[GGA-PBEsol] W2Cu5Pt7Ni2 (I-42m, tetragonal): density of states within about 0.4 eV of the Fermi level = 0.719 states/eV per atom
[optB88-vdW] La8Sb3As2S3 (C2/m, monoclinic): density of states within about 0.4 eV of the Fermi level = 0.399 states/eV per atom
[HSEsol] Pb3MnBi2O9 (P-3m1, trigonal), in the Ba3MnBi2O9 lattice: density of states within about 0.4 eV of the Fermi level = 0.072 states/eV per atom, spin polarisation near the Fermi level = 9.91 %, largest spin moment on one atom = 3.076 μB
[vdW-DF-cx] ordered Ta0.5Nb0.5NiSi (Pmn21, orthorhombic): density of states within about 0.4 eV of the Fermi level = 0.592 states/eV per atom
[mBEEF] HfZr3Co4Pt4In4 (P-43m), spins up-up-down-down: density of states within about 0.4 eV of the Fermi level = 0.266 states/eV per atom, largest spin moment on one atom = 1.783 μB
[GGA-PBEsol] RhFeBi2O8 (Cmmm, orthorhombic): density of states within about 0.4 eV of the Fermi level = 0.589 states/eV per atom, spin polarisation near the Fermi level = -5.55 %, largest spin moment on one atom = 1.835 μB
[GGA-PBEsol] Zr3PtNiAgAl3 (P-6, hexagonal): density of states within about 0.4 eV of the Fermi level = 0.587 states/eV per atom
[GGA-PBEsol] Cr13Sn3 (Pm-3m, cubic) (remark: doubtful): density of states within about 0.4 eV of the Fermi level = 0.740 states/eV per atom, spin polarisation near the Fermi level = -42.47 %, largest spin moment on one atom = 2.380 μB
[vdW-DF] VSeS (Pm, monoclinic), in the TaSeS lattice: density of states within about 0.4 eV of the Fermi level = 0.596 states/eV per atom, spin polarisation near the Fermi level = 23.09 %, largest spin moment on one atom = 1.084 μB
[DFT-LDA] Ni4AgSe8 (F-43m, cubic), ε_[111] = +2.4%, uniaxial: density of states within about 0.4 eV of the Fermi level = 0.624 states/eV per atom, energy relative to the unstrained cell = 2.062 meV/atom, uniaxial stress, positive in tension = 1.362 GPa
[r²SCAN+rVV10] URuB4 (Cmmm, orthorhombic): density of states within about 0.4 eV of the Fermi level = 0.817 states/eV per atom
[GAM] Sr3Zr2Se7 (I4/mmm), on the lattice of Sr3Ru2Se7: density of states within about 0.4 eV of the Fermi level = 0.146 states/eV per atom
[GGA-PBEsol] Rh2Ni4In7Sn (Pm, monoclinic): density of states within about 0.4 eV of the Fermi level = 0.656 states/eV per atom
[GGA-PBEsol] PbSi7C3Ge5 (R3m, rhombohedral): density of states within about 0.4 eV of the Fermi level = 0.141 states/eV per atom
[AM05] Sc2CrMnCSi2 (Cm), Cm order with 100% unlike pairs: density of states within about 0.4 eV of the Fermi level = 0.647 states/eV per atom, spin polarisation near the Fermi level = 2.53 %, largest spin moment on one atom = 0.920 μB
[HSE] manganese mononitride (I4/mmm, tetragonal), under biaxial strain of -1% in the (100) plane: density of states within about 0.4 eV of the Fermi level = 0.209 states/eV per atom, largest spin moment on one atom = 3.523 μB; vs measured: unstrained MnN (theta-MnN, tetragonally distorted NaCl type, I4/mmm): ordered moment = 3.3 μB (for Mn, 300 K, neutron powder diffraction)
[GGA-PBEsol] ScTaPd6 (P4/mmm, tetragonal): density of states within about 0.4 eV of the Fermi level = 0.463 states/eV per atom
[vdW-DF2] Y4In2O (P21/m, monoclinic), ε_biax = +2% in the (001) plane, all other strains zero: density of states within about 0.4 eV of the Fermi level = 0.717 states/eV per atom
[HSE12s] CrHfCN (Fdd2, orthorhombic): density of states within about 0.4 eV of the Fermi level = 0.088 states/eV per atom, spin polarisation near the Fermi level = 33.07 %, largest spin moment on one atom = 2.684 μB
[rev-vdW-DF2] TaMo3S7Te (P3m1, trigonal): density of states within about 0.4 eV of the Fermi level = 0.259 states/eV per atom
[DFT-LDA] Nb3HfO8 (Pmmm, orthorhombic): density of states within about 0.4 eV of the Fermi level = 0.464 states/eV per atom
[LDA (VWN)] Hf4GaS8 (F-43m, cubic): density of states within about 0.4 eV of the Fermi level = 0.402 states/eV per atom
[DFT-LDA] phosphorus pentaiodide (P4/nmm, tetragonal), pressurized to 8 GPa (remark: doubtful): density of states within about 0.4 eV of the Fermi level = 0.543 states/eV per atom
[DFT-LDA] VTeS (P2/m), no spin: density of states within about 0.4 eV of the Fermi level = 0.698 states/eV per atom